Computed values

formula	symmetry	method	remark	C44 [GPa]	VRH Poisson's ratio	polycrystalline P-wave velocity [km/s]	polycrystalline shear wave velocity [km/s]	Debye temperature (elastic) [K]	experiment
Pd2PtNi9	P4/mmm	MACE-MPA-0 (machine-learned potential)	-	123.9	0.303	5.483	2.914	421.6	-
TiCo8	I4/mmm	MEAM (force field)	-	106.6	0.369	5.628	2.561	382.7	-
NiPt4Fe5	P4/mmm	EAM (force field)	-	92.67	0.375	4.213	1.883	272.8	-
Mn4Ni5	I4/mmm	PET-OMat-S (machine-learned potential)	not the ground state	122.5	0.231	5.219	3.089	454.7	-
RhGe4	P3121	r2SCAN	-	60.42	0.285	4.927	2.700	345.5	Debye temperature = 340 K (polycrystal, calorimetric, low-temperature specific heat)
Pt7Ta6	R-3m	EAM (force field)	-	35.84	0.389	3.698	1.578	206.2	-
ZnMgSe2	P4/mmm	SevenNet-0 (machine-learned potential)	-	35.58	0.296	4.659	2.509	305.7	-